First-principles data

Q: What does SevenNet-0 (machine-learned potential) give for Ga₇As₆Sb in R3m, No. 160?
A: The elastic constant C44 is 19.50 GPa, the Hill-averaged Poisson ratio is 0.313, the estimated Vickers hardness (empirical correlation) is 3.465 GPa, the polycrystalline longitudinal sound velocity is 4.062 km s⁻¹, the shear sound speed (polycrystalline) is 2.119 km s⁻¹ and the elastic Debye temperature θ_D is 242.7 K.

Task: estimate the PBEsol+SOC result for pyrite-type MgSe₂ (remark: doubtful).
Answer: directional harmonic mean hole mass ⟨1/m_h*⟩⁻¹ 0.729 m_e

Q: What does GFN1-xTB (tight binding) give for TiSSe in I2₁2₁2₁, No. 24 (under uniaxial strain of -1% in the [010] direction) (remark: doubtful: it relaxed to a cell whose proportions differ from the given one's by over 8%)?
A: The directional harmonic mean hole mass ⟨1/m_h*⟩⁻¹ is 3.178 m_e, the strain-induced change in total energy is 0.093 meV/atom and the uniaxial stress (+ tensile, − compressive) is -0.131 GPa.

Q: What does DFT (LDA) give for La₃Cu₂Sn₄ in C2/m, No. 12 (ε_biax = +2% in the (100) plane)?
A: The N(E) within ~0.2 eV of E_F is 0.421 states/eV per atom.

Q: What does PET-OMat-S (machine-learned potential) give for Zn4SnTe5 in Imm2?
A: The polycrystalline shear modulus in the Voigt-Reuss-Hill approximation is 5.28 GPa, the VRH Young's modulus is 15.07 GPa, the Hill-averaged Poisson ratio is 0.428, the polycrystalline longitudinal sound velocity is 2.839 km s⁻¹, the shear sound speed (polycrystalline) is 1.005 km s⁻¹ and the elastic Debye temperature θ_D is 106.7 K.

Task: estimate the DFT-HSE06 result for Ba₂LaRuO₆ in P1̄, No. 2.
Answer: mean atomic volume 15.5 Å^3/atom
In experiments on it, the volume is 15.59 Å³/atom (diffraction).

Task: estimate the DFT-PBEsol result for Si₃As₄ in P4̄3m, No. 215 (remark: doubtful: the gap is so narrow that the bands may be inverted).
Answer: CBM effective mass 0.27 m_e

Task: estimate the DFT-HSE06 result for Sc₂Zr₃N₄ in P3̄m1, No. 164 (remark: doubtful: it includes the strain energy of another functional's geometry).
Answer: E_f -1.81 eV atom⁻¹

Q: What does DFT-r2SCAN give for Al6N2P3As in P3m1 (at 2 GPa)?
A: The unit cell dimension a is 3.612 Å, the c is 17.90 Å, the ρ is 2.938 g/cm3, the average nearest-neighbor distance is 2.122 Å, the shortest bond length from P to its first coordination sphere is 2.270 Å and the maximum first-shell bond length around phosphorus is 2.350 Å.

Task: estimate the DFT-PBEsol result for Ti₃CrB₄ in R3̄m, No. 166.
Answer: N(E) within ~0.2 eV of E_F 0.405 states/eV per atom

Q: What does N12 give for Hf₂CN in C2/m, No. 12 (at a pressure of 4.5 GPa)?
A: The mean atomic volume is 11.4 Å^3/atom.

Q: What does DFT-r2SCAN give for SrBiFeNbO₆ in R3, No. 146 (ε_biax = -2.25% in the (0001) plane)?
A: The maximum atom-resolved spin moment is 3.533 μB, the strain-induced change in total energy is 11.18 meV/atom and the mean in-plane stress σ_∥ (positive = tensile) is -6.070 GPa.

Q: What does vdW-DF2 give for Sr₃TaN₃ in Cmcm, No. 63?
A: The CBM effective mass is 0.83 m_e.

Q: What does DFT-PBEsol give for KTlBa₂Br₆ in R3, No. 146 (remark: doubtful: two programs disagree under PBEsol)?
A: The directional harmonic mean hole mass ⟨1/m_h*⟩⁻¹ is 8.287 m_e.

Q: What does DFT-r2SCAN give for Ni5Al6 in Immm (+2% biaxial strain in the (001) plane)?
A: The unit cell dimension a is 4.079 Å, the unit cell dimension b is 5.875 Å, the c is 11.77 Å, the ρ is 5.359 g/cm3, the average nearest-neighbor distance is 2.454 Å and the shortest bond length from Ni to its first coordination sphere is 2.434 Å.

Task: estimate the DFT-r2SCAN result for C₅H₁₂Cl₂N₂Pd in P2₁2₁2₁, No. 19 (at a pressure of 3 GPa).
Answer: calculated direct gap E_g,dir 2.418 eV